First-principles data

| Compound | Symmetry | System | expt. | Method | Remark | Result |
|---|---|---|---|---|---|---|
| C40 CrSi₂ | - | - | highest zone-centre phonon = 456 cm⁻¹ (single crystal, 295 K, circularly polarised Raman) | GGA-PBEsol | without LO-TO splitting | highest phonon wavenumber at q = 0 (without LO–TO splitting) 483 cm⁻¹ |
| Pb₂BeS₃ | Immm | - | - | TASK | - | calculated bandgap 0.18 eV |
| ZnSr₂O₂I₂ | C2/m | - | - | AM05 | - | electron effective mass 0.32 m_0 |
| SnZnRhRu | F-43m | - | - | GGA-PBEsol | - | density of states within about 0.2 eV of the Fermi energy 0.301 states/eV per atom; average band velocity magnitude at E_F 7.498 10⁵ m/s |
| B₄N₂AsP | Pm | - | - | AM05 | - | mean atomic volume 9.0 Å³/atom |
| HgCs₂GeSe₄ | I-42m | -3.6% uniaxial strain along [110] | - | PET-OMAD-S (machine-learned potential) | - | strain energy per atom 2.014 meV/atom; tension-positive uniaxial stress -0.632 GPa |
| TaPd | P4/nmm | -3% biaxial strain in the (001) plane | - | EAM (force field) | doubtful: it relaxed to a cell whose proportions differ from the given one's by over 8% | strain energy per atom 7.433 meV/atom; average in-plane stress (σ_xx + σ_yy)/2 (tensile > 0) -2.123 GPa |
| Sr2IrGa | R3m | - | - | SevenNet-l3i5 (machine-learned potential) | - | G_Hill 4.07 GPa; Young's modulus (Voigt–Reuss–Hill average) 11.12 GPa; c11 61.88 GPa; c12 44.22 GPa; c13 1.31 GPa; c33 3.37 GPa |
| HfCu4Au | F-43m | - | - | HSE06 hybrid DFT | - | density of states within about 0.2 eV of the Fermi energy 0.387 states/eV per atom |
| Ti4ZnInN2 | P-6m2 | -3% uniaxial strain along [1-100], other dimensions held | - | GGA-PBEsol | - | density of states within about 0.2 eV of the Fermi energy 0.465 states/eV per atom; strain energy per atom 10.99 meV/atom; tension-positive uniaxial stress -9.322 GPa |
| In6P5As | P-4m2 | - | - | r2SCAN meta-GGA | without LO-TO splitting | highest phonon wavenumber at q = 0 (without LO–TO splitting) 333 cm⁻¹ |
| ordered Al₀.₅In₀.₅N | P-4m2 | - | Al0.5In0.5N (alloy, wurtzite, P63mc): optical gap = 2.56 eV (film, sputtered on sapphire, degenerate n-type 10^20-10^21 cm-3, Burstein-Moss shifted) | GGA-PBEsol | - | calculated direct band gap 1.108 eV |
| Al₄PAs₂Sb | I-4 | - | - | r2SCAN meta-GGA | - | lowest zone-center optical phonon frequency (negative if imaginary) 101.4 cm⁻¹; average lattice thermal conductivity at room temperature 38.65 W/m·K; lattice contribution to the thermal conductivity normal to the c axis at room temperature 40.17 W/m·K; lattice thermal conductivity κ_L along c at room temperature 35.61 W/m·K; isotropic average of the lattice thermal conductivity tensor at room temperature in the absence of isotopic disorder 39.39 W/m·K |
| Mg₂CaP₂O₈ | R-3 | - | - | HSE06 hybrid DFT | - | calculated bandgap 7.35 eV |
| TaAlPbSrO₆ | F-43m | - | - | DFT-LDA | doubtful: it includes the strain energy of another functional's geometry | formation energy per atom -3.23 eV atom⁻¹ |
| AuMo | P2₁/m | - | - | r2SCAN meta-GGA | - | average band velocity magnitude at E_F 6.208 10⁵ m/s |